Calculated properties

(010)-oriented ZnBa₂P₂ surface (Ibam); r2SCAN+rVV10; ionisation energy: 2.6 eV
Na₂CO₃ (P6₃/mmc); DFT (r2SCAN); volume per atom: 12 Å^3/atom; vs observed: Na2CO3 (C2/m): volume = 11.39 Å³/atom (110 K, diffraction)
antiperovskite InLu₃N (Pm3̄m); DFT (r2SCAN); bulk modulus B0: 104 GPa
Er2ZnS4 (Pnma); DFT (r2SCAN); bulk modulus B0: 74 GPa
ilmenite-type KSbO₃; r2SCAN+rVV10; ΔHf: -1.8 eV/atom
Gd₂NBr₂ (P3̄m1); r2SCAN+rVV10; elastic shear modulus: 22 GPa; elastic modulus (E): 57 GPa
CuBa₄ (P3̄m1); vdW-DF3-opt2; ΔHf: 0.0 eV/atom
LaMgNi2 (Pnma), (210) surface, no spin; DFT (r2SCAN); workfunction: 3.4 eV
(310)-oriented HgMg₂S₃ surface (Cmc2₁); DFT (r2SCAN); E_surf: 0.5 J/m2
(010)-oriented TlTaTi₂ surface (Cmcm); DFT (r2SCAN); workfunction: 4.7 eV
Cd₃MgSe₄ (P4̄3m); DFT (r2SCAN); bulk modulus B0: 51 GPa
Zn₃CdO₄ (P3m1); DFT (r2SCAN); bulk modulus B0: 134 GPa